Calculated properties

## Mo3N2W (space group Pmm2), +1% axial strain in the [001] direction
r2SCAN meta-GGA results
DOS near EF (about ±0.2 eV): 0.358 states/eV per atom
elastic strain energy: 1.727 meV atom⁻¹
uniaxial stress (tension positive): 4.695 GPa

## GaGe3In2La3Y3 (space group C2)
r2SCAN meta-GGA results
DOS near EF (about ±0.4 eV): 0.681 states/eV per atom
ω_max(Γ) of the simulation cell: 180.5 1/cm
ΔH_mix relative to LaYGaGe (Amm2) and LaYInGe (Amm2): 4.611 meV atom⁻¹

## Ge3Nb4Sn (space group Pm)
DFT (PBEsol) results
formation energy from the elements: -0.02 eV/atom

## CdZn3SSe3 (space group P3m1), on the lattice of MgZn3SSe3
DD-RSH-CAM results
calculated bandgap: 2.48 eV

## GaInN2 (space group P-4m2)
PET-MAD-S 1.6+D3(BJ) (machine-learned potential) results
average volume per atom: 13.2 A^3/atom

## WGe2 (space group I4/mmm), +2% biaxial strain in the (001) plane, other dimensions held
SevenNet-l3i5 (machine-learned potential) results
softest optical mode frequency at q = 0 (negative if unstable): 95.36 1/cm

## AlAuCaSr (space group Amm2), using the SrCaAuZn cell parameters
HSE12 results
calculated bandgap: 0.00 eV

## LaPt2Zn2 (space group Fmmm)
DFT (PBEsol) results
DOS near EF (about ±0.4 eV): 0.462 states/eV per atom

## PSi (space group I4mm)
r2SCAN meta-GGA results
calculated bandgap: 0.00 eV
measured: PSi (Cmc21): band gap = 1.71 eV

## CHfInTa (space group P-6m2)
HSE06 hybrid DFT results
formation energy from the elements: -0.68 eV/atom

## Al3AsBP3 (space group Pmm2), (001)-plane biaxial strain: +1.5%
DFT (PBEsol) results
softest optical mode frequency at q = 0 (negative if unstable): 90.76 1/cm

## Ni3C (space group R-3c)
r2SCAN+rVV10 results
DOS near EF (about ±0.2 eV): 0.623 states/eV per atom

## CdTe (space group R3m)
DFT (PBEsol) results
remark: doubtful
average high-frequency dielectric constant: 8.734
directionally averaged long-wavelength refractive index: 2.955
measured: CdTe (F-43m): refractive index = 2.75 (below the absorption edge); CdTe (zincblende, F-43m): electronic permittivity = 7.18

## C7Si5Ti2 (space group R3m)
WC results
remark: doubtful: it includes the strain energy of another functional's geometry
formation energy from the elements: -0.17 eV/atom

## Al3Fe (space group P42/mnm), using the FeIn3 cell parameters
r2SCAN meta-GGA results
softest optical mode frequency at q = 0 (negative if unstable): 87.55 1/cm

## perovskite KO3Ta, initial space group P4mm
DFT (PBEsol) results
softest optical mode frequency at q = 0 (negative if unstable): 49.81 1/cm